Compound  Symmetry  System  measured  Functional  Remark  Result
titanium tin telluride (TiSnTe4)  Imma  -  -  MACE-MPA-0 (machine-learned potential)  -  modulus of rigidity (Hill average) 7.53 GPa; VRH-averaged elastic modulus E 20.00 GPa
lithium bismuth oxide (LiBiO3)  R-3c  keeping the LiNbO3 lattice  unstrained LiBiO3 (Pccn): optical gap 1.8 eV (diffuse reflectance)  PBE  -  computed bandgap 1.10 eV
pretulite (ScPO4)  -  uniaxial [110] strain of +1.5%  unstrained ScPO4 (I41/amd): optical gap 7.0 eV (single crystal, excitonic)  PBEsol  -  computed bandgap 4.64 eV
scandium niobium oxide (ScNbO4)  P-4m2  -  -  PBEsol  -  frequency of the lowest Γ-point optical mode (negative values denote imaginary frequencies) -141.9 cm^-1
In3GaSe3S  P3m1  -  -  HSE06@PBE  -  computed E_g (direct) 1.141 eV
tin iodide (SnI2)  -  two-dimensional structure  -  PBEsol  -  frequency of the lowest Γ-point optical mode (negative values denote imaginary frequencies) 69.47 cm^-1
Ba2SiGeF12  C2/m  -  -  optB86b-vdW  -  directionally averaged hole effective mass (harmonic mean) 3.402 m₀
AlB5As6  Amm2  -  -  rev-vdW-DF2  doubtful: it includes the strain energy of another functional's geometry  formation energy from the elements 0.47 eV per atom
KBiCl4  -  sheet, on the lattice of AgBiCl4  -  HSE06@PBE  -  EA 4.37 eV
lead sulfide (PbS)  P6_3/mmc  initial structure: wurtzite  PbS (Fm-3m): band gap 0.41 eV (bulk)  LDA  -  computed bandgap 1.26 eV
lanthanum cobalt zirconium oxide (La2CoZrO6)  Fm-3m  keeping the La2CoTiO6 lattice  -  PBE  doubtful  magnetization M 0.09 μB/atom
Hf2ZrSe5Te  Cm  biaxial ε_∥ = +3%, (100) plane  -  PBE+D3(BJ)  doubtful  near-Fermi-level density of states (DOS, window half-width ≈ 0.2 eV) 0.065 states/eV per atom
hafnium titanium nitride (Hf2TiN3)  C2/m  -  -  PET-OMat-S (machine-learned potential)  -  average volume per atom 11.1 Å^3/atom
barium iridium oxide (Ba2IrO4)  I4/mmm  uniaxial [100] strain of +3%  -  PBE  -  near-Fermi-level density of states (DOS, window half-width ≈ 0.2 eV) 0.584 states/eV per atom; energy relative to the unstrained structure 4.556 meV atom⁻¹; uniaxial tensile stress (negative in compression) 3.212 GPa
CdAgPO4  Cmcm  -1% biaxial strain in the (001) plane  -  PBEsol  -  electron effective mass 0.35 m₀
cobalt manganese rhenium oxide (CoMn2ReO6)  P-1  -  -  PBE+U  -  average volume per atom 11.0 Å^3/atom
Ag2In4Sn  I4mm  -  -  PBE  -  computed bandgap 0.00 eV
tungsten molybdenum selenide (WMoSe4)  P-6m2  biaxial ε_∥ = +1.2%, (0001) plane  -  GFN1-xTB (tight binding)  -  average volume per atom 19.8 Å^3/atom
FeSi-type OsSi  P2_13  -  band gap 0.34 eV (direct)  HSE06@PBE  -  computed bandgap 0.98 eV
rubidium bromide (RbBr)  Pm-3m  biaxial ε_∥ = -2%, (001) plane  -  optB88-vdW  -  energy relative to the unstrained structure 4.052 meV atom⁻¹; mean in-plane stress σ_∥ (positive = tensile) -0.950 GPa
MoAlN  P4/nmm  on the lattice of NbAlN  -  r²SCAN  -  near-Fermi-level density of states (DOS, window half-width ≈ 0.2 eV) 0.511 states/eV per atom
iron platinum carbide (FePt6C3)  Cm  -  -  PBE  -  magnetization M 0.23 μB/atom
scandium gallium arsenide (ScGaAs2)  R-3m  -  -  PET-MAD-S 1.6 (machine-learned potential)  -  frequency of the lowest Γ-point optical mode (negative values denote imaginary frequencies) 116.5 cm^-1
TiTaCoAl5  P4/mmm  -  -  RPBE  -  near-Fermi-level density of states (DOS, window half-width ≈ 0.2 eV) 0.615 states/eV per atom
tin silicide (SnSi3)  R3m  keeping the GeSi3 lattice  -  revTPSS  -  near-Fermi-level density of states (DOS, window half-width ≈ 0.2 eV) 0.085 states/eV per atom
Li2SiWO6  P4/m  -  -  PBEsol  -  frequency of the lowest Γ-point optical mode (negative values denote imaginary frequencies) -189.6 cm^-1
TiMoSi2  P21/m  -  -  MACE-MPA-0 (machine-learned potential)  doubtful: it relaxed to a cell whose proportions differ from the given one's by over 8%; without LO-TO splitting  highest Γ-point phonon frequency 402 cm^-1
WMoS2Se2  P3m1  -  -  PBE+D3(BJ)  -  directionally averaged hole effective mass (harmonic mean) 0.808 m₀
Ruddlesden-Popper Sr2TiO4  -  biaxial ε_∥ = -1.5%, (100) plane  unstrained Sr2TiO4 (I4/mmm): band gap 3.25 eV (powder, photoelectrochemical photocurrent spectrum)  PBEsol  -  computed bandgap 2.01 eV
NiAs-type NbS  -  -  volume 15.42 Å³/atom (diffraction)  CHGNet 0.3.0 (machine-learned potential)  -  average volume per atom 15.8 Å^3/atom
lead iron niobium oxide (Pb2FeNbO6)  P4/mmm  -  PbFe0.5Nb0.5O3 (alloy, rhombohedral perovskite, R3): ordered moment 2.55 μB (polycrystal, for Fe, 4.2 K, neutron diffraction)  r²SCAN  -  near-Fermi-level density of states (DOS, window half-width ≈ 0.2 eV) 0.108 states/eV per atom; near-E_F spin polarization -39.91 %; maximum atom-resolved spin moment 4.034 Bohr magnetons
palladium nickel germanide (PdNiGe)  P6_3/mmc  -  -  PBEsol  -  near-Fermi-level density of states (DOS, window half-width ≈ 0.2 eV) 0.562 states/eV per atom